wurtzite magnesium telluride [P63mc], started as wurtzite by PBE → volume 34.5 Å³ per atom; vs measured: volume = 32.42 Å³/atom (diffraction)
SiC [C2/c] by GFN1-xTB (tight binding) → volume 11.0 Å³ per atom; vs measured: SiC (27-layer polytype, R3m): volume = 10.34 Å³/atom (diffraction)
MnNiRhSn [F-43m] by RPBE → volume 15.5 Å³ per atom
MgZnHgTe3 [C2221] by PBEsol → volume 31.8 Å³ per atom
AgC2Sc [P4/nmm], at 4 GPa by PBE → volume 12.6 Å³ per atom
LiCoF4 [P21/c], spins alternating (001) planes by PBE → volume 11.2 Å³ per atom; vs measured: LiCoF4 (P21/c): volume = 10.65 Å³/atom (diffraction)
Cd3Pt3SbSn [Pmm2] by PBE → volume 21.8 Å³ per atom
Al2As3Ga [Imm2] by GFN1-xTB (tight binding) → volume 22.4 Å³ per atom
GeSi4C4Sn [P3m1], at 4 GPa by rev-vdW-DF2 → volume 12.9 Å³ per atom
Al8SeS7 [P3m1], at 0.5 GPa by PBE+D3(BJ) → volume 21.5 Å³ per atom
TiZrO4 [P-4m2] by MACE-MPA-0 (machine-learned potential) → volume 11.1 Å³ per atom
AgLiSe [P21], +1% biaxial strain in the (001) plane by PBEsol → volume 18.3 Å³ per atom
RuNiGe2 [P21/m], +1.2% biaxial strain in the (001) plane by PET-MAD-S 1.6 (machine-learned potential) → volume 14.3 Å³ per atom
Pb3SnNb2O9 [P-3m1] by SevenNet-l3i5 (machine-learned potential) → volume 16.0 Å³ per atom
FeMo2 [P-3m1], P-3m1 order with 50% unlike pairs by vdW-DF-cx → volume 14.2 Å³ per atom
chalcopyrite copper gallium telluride by PBE → volume 29.0 Å³ per atom
CaLa2HfZn4 [R-3m], +1% uniaxial strain along [0001] by MACE-MPA-0 (machine-learned potential) → volume 23.8 Å³ per atom
O8Si2TaY [I-4m2] by SevenNet-0 (machine-learned potential) → volume 11.3 Å³ per atom
TaNbN2 [P-6m2], +1% uniaxial strain along [0001] by PET-OMAD-S (machine-learned potential) → volume 10.7 Å³ per atom
rutile-type CaBr2 [P42/mnm] by AM05 → volume 33.9 Å³ per atom; vs measured: CaBr2 (Pnnm): volume = 32.74 Å³/atom (diffraction)
CuAsS2 [P-4m2] by PBEsol → volume 18.8 Å³ per atom
indium(III) phosphide [P63/mmc] by GFN1-xTB (tight binding) → volume 20.6 Å³ per atom; vs measured: InP (F-43m): volume = 25.03 Å³/atom (diffraction)
FeLuO8Re2 [P2/c] by PBE+U → volume 12.1 Å³ per atom
SrO [P4/nmm] by PBE+D4 → volume 17.5 Å³ per atom; vs measured: SrO (Fm-3m): volume = 17.01 Å³/atom (diffraction)
Al3GaO6 [R3] by CHGNet 0.3.0 (machine-learned potential) → volume 9.0 Å³ per atom
Co12NbTi3 [Cmmm], at 5 GPa by PET-OMAD-S (machine-learned potential) → volume 10.9 Å³ per atom
Al4GaInN6 [P3m1], at 10 GPa by PET-OMat-S (machine-learned potential) → volume 11.1 Å³ per atom
CoFe6Pt [P4/mmm] by EAM (force field) → volume 11.5 Å³ per atom
As4In5P [I-4], -3% uniaxial strain along [100] by LDA → volume 26.6 Å³ per atom
fluorite CdF2 [Fm-3m] by PBEsol → volume 13.0 Å³ per atom; vs measured: volume = 13.03 Å³/atom (diffraction)
iridium dioxide [P42/mnm] by MACE-MPA-0 (machine-learned potential) → volume 11.1 Å³ per atom; vs measured: volume = 10.68 Å³/atom (diffraction)
Ag3Mo2Ru3 [Amm2] by PBEsol → volume 15.0 Å³ per atom